## CaGd4Y11Ru4I20 (space group P1)
r2SCAN results
theoretical E_g^dir: 0.21 eV

## ordered MoOBr0.5Cl2.5 (space group P2_1)
r²SCAN+U+rVV10 results
theoretical E_g^dir: 1.40 eV

## Ta2O5 (space group I4_1/amd)
HSE06 results
theoretical E_g^dir: 4.32 eV
observed: Ta2O5 (Amm2): band gap = 4.0 eV (powder, diffuse reflectance)

## ordered Sn0.5Ge0.5O2 (space group I4_1/a)
r2SCAN results
theoretical E_g^dir: 2.07 eV

## RbBC7 (space group P-6m2)
HSE06 results
theoretical E_g^dir: 0.63 eV

## KLa4AlTi2O12 (space group P4/mmm)
B3LYP results
theoretical E_g^dir: 4.36 eV
theoretical E_g (with SOC): 4.32 eV
calculated density: 5.15 g/cm3
formation energy ΔE_cp relative to the most competing phases: 106 meV per atom

## cubic ZnTe
HSE06 results
theoretical E_g^dir: 2.32 eV
observed: band gap = 2.26 eV (298 K)

## ZnSi2O5 (space group C222_1)
r2SCAN results
theoretical E_g^dir: 4.65 eV